Simulation summary

When green phase BaGd2CuO5 is calculated with r2SCAN+U, the E_form is -3.0 eV atom⁻¹.

We ran HSE06+D3 on alpha-Al2O3 (R-3c) and found that its atomic volume is 8 Å³ per atom. Experimentally, it has a volume of 8.48 Å³/atom (diffraction).

We ran r2SCAN0 on 1T-GeI2 and found that its atomic volume is 37 Å³ per atom. When GeI2 (P-6m2) is measured, the volume is 32.94 Å³/atom (diffraction).

We ran SCAN on potassium sodium tin selenide (K3NaSn3Se8) (P4/nbm) and found that its computed E_g (direct) is 1.85 eV.

When pyrochlore Cd2Re2O7 is calculated with r2SCAN+D3, the spin moment per Re atom is 0.90 μB.

When C40 VSi2 (P6422) is calculated with revPBE, the longitudinal sound speed c_l is 8.88 km s⁻¹, the shear sound velocity is 5.61 km s⁻¹ and the θ_Debye is 782 K. In the lab, it shows a longitudinal speed of sound of 8.757 km/s (ultrasonic), a transverse speed of sound of 5.535 km/s (ultrasonic) and a Debye temperature of 560 K (calorimetric).

When altaite (PbTe) (on the r2SCAN+rVV10 structure) is calculated with r2SCAN+rVV10 with independent particles and HSE06's gap, where absorption reaches 1 per μm, the computed E_g (optical) is 1.37 eV. In the lab, it shows a band gap of 0.29 eV (NaCl type, at L).

We ran r2SCAN meta-GGA on barium yttrium zinc oxide (BaY2ZnO5) (Pnma) and found that its computed E_g (direct) is 3.67 eV.

When Th3P4-type La3S4 is calculated with revTPSS, the E_form is -2.3 eV atom⁻¹. Measurements on it find a formation enthalpy of -401 kcal/mol (298 K).

When alpha-ThC2 (C2/c) is calculated with MS2, the unit-cell parameter a is 6.719 Å, the lattice constant b is 4.221 Å, the c lattice constant is 6.662 Å and the lattice angle β is 103.55 °. As measured, ThC2 (C2/c) has a = 6.691, b = 4.231, c = 6.744 Å (monoclinic C2/c, powder, on the paper's own axes).

When YAG (Y3Al5O12) (Ia-3d) is calculated with rVV10 (remark: without LO-TO splitting), the highest optical phonon frequency at Γ is 829 cm⁻¹. As measured, it has a highest zone-centre phonon of 857 cm⁻¹ (garnet, powder, 300 K, Raman spectroscopy).

We ran HSE06+D3 on hcp Re (P63/mmc) and found that its atomic volume is 14 Å³ per atom. Experimentally, it has a volume of 14.71 Å³/atom (diffraction).

We ran rVV10 on CsBa2SnS4Cl (P2_1/c) and found that its computed band gap E_g is 2.4 eV. In the lab, CsBa2SnS4Cl (α, monoclinic) shows a band gap of 2.6 eV.

We ran r2SCAN+D4 on RbPb2Cl5 (P21/c) and found that its unit-cell parameter a is 8.992 Å, its lattice constant b is 7.995 Å, its c lattice constant is 12.541 Å and its lattice angle β is 90.14 °.

When spinel CuRh2S4 (Fd-3m) is calculated with BLYP, the unit-cell parameter a is 10.077 Å. Measurements on CuRh2S4 (Fd-3m) find a = 9.788 Å (cuprorhodsite).

We ran an optimally tuned hybrid with spin-orbit coupling on orthorhombic ZnGeN2 (on the r2SCAN structure) and found that its computed band gap E_g is 3.5 eV. In the lab, it shows a band gap of 3.2 eV.

When alamosite (PbSiO3) is calculated with optB88-vdW, the atomic volume is 15 Å³ per atom. As measured, PbSiO3 (P2/c) has a volume of 14.93 Å³/atom (diffraction).

When monoclinic LiBO2 (on the r2SCAN structure) is calculated with AFQMC, the energy of cohesion is 5.88 eV atom⁻¹.

We ran HSEsol on nickel tungsten oxide (NiWO4) (P2/c) (remark: without LO-TO splitting) and found that its highest optical phonon frequency at Γ is 925 cm⁻¹. As measured, NiWO4 (P2/c) has a highest zone-centre phonon of 892 cm⁻¹ (monoclinic wolframite, single crystal, 300 K, polarized Raman scattering).

We ran HSE06 hybrid DFT on ytterbium boride (YbB6) (Pm-3m) (on the r2SCAN structure) and found that its computed band gap E_g is 0.0 eV. In experiments on it, the band gap is 0.32 eV (cubic hexaboride (CsCl-type arrangement), single crystal, 30 K, ARPES with K-dosing and non-parabolic dispersion fits).

When 2H-WSe2 (P6_3/mmc) (on the r2SCAN+rVV10 structure) is calculated with QSGW, the computed E_g (direct) is 1.96 eV. When it is measured, the smallest direct gap is 1.69 eV (0 K, reflectance of the A exciton).

We ran revPBE+D3 on Hf2Au (I4/mmm) and found that its atomic volume is 20 Å³ per atom. When Hf2Au (I4/mmm) is measured, the volume is 20.19 Å³/atom (diffraction).

We ran DFT (PBEsol) on half-Heusler TiNiSn (F-43m) and found that its longitudinal sound speed c_l is 5.68 km s⁻¹, its shear sound velocity is 3.17 km s⁻¹ and its θ_Debye is 410 K. Experiment gives it a Debye temperature of 417 K (calorimetric, low-temperature specific heat).

When LiGdF4 (I41/a) is calculated with r2SCANh, the bulk modulus B_0 is 85 GPa. Experimentally, LiGdF4 (I41/a) has a bulk modulus of 76 GPa (Birch-Murnaghan fit).

We ran HSE06 hybrid DFT on rock salt BaSe (Fm-3m) and found that its highest zone-center phonon frequency with LO-TO splitting is 171 cm⁻¹ and its ω_LO(Γ) is 171 cm⁻¹. Measurements on it find a zone-centre LO phonon of 156 cm⁻¹.

We ran B3LYP on kosmochlor (NaCrSi2O6) and found that its spin moment per Cr atom is 2.43 μB. As measured, it has an ordered moment of 2.3 μB (for Cr).

We ran r2SCAN meta-GGA on bixbyite-type Tl2O3 and found that its energy of cohesion is 3.32 eV atom⁻¹. In experiments on Tl2O3 (Ia-3), the cohesive energy is 3.12 eV per atom (heats of formation).

When rubidium lead bromide (RbPb2Br5) (I4/mcm) is calculated with r2SCAN+rVV10, the unit-cell parameter a is 8.394 Å and the c lattice constant is 14.410 Å. In the lab, it shows a = 8.445, c = 14.593 Å (tetragonal (NH4)Pb2Br5 type, 300 K, synchrotron X-ray powder diffraction).

We ran SCAN on zinc blende ZnS (remark: without LO-TO splitting) and found that its highest optical phonon frequency at Γ is 272 cm⁻¹. In the lab, ZnS (F-43m) shows a highest zone-centre phonon of 277 cm⁻¹ (Raman scattering at room temperature).

We ran AM05 on La3LuSe6 (Pnnm) and found that its atomic volume is 26 Å³ per atom. In experiments on it, the volume is 26.68 Å³/atom (193 K, diffraction).

When molybdenum bromide (MoBr3) (Pmmn) is calculated with vdW-DF-cx, the atomic volume is 28 Å³ per atom. When it is measured, the volume is 28.70 Å³/atom (298 K, diffraction).

When zero-dimensional perovskite Cs4PbBr6 (R-3c) is calculated with HSE06, corrected for spin-orbit coupling, the computed E_g (direct) is 3.96 eV. As measured, Cs4PbBr6 (R-3c) has an optical gap of 3.6 eV (powder, 295 K, diffuse reflectance).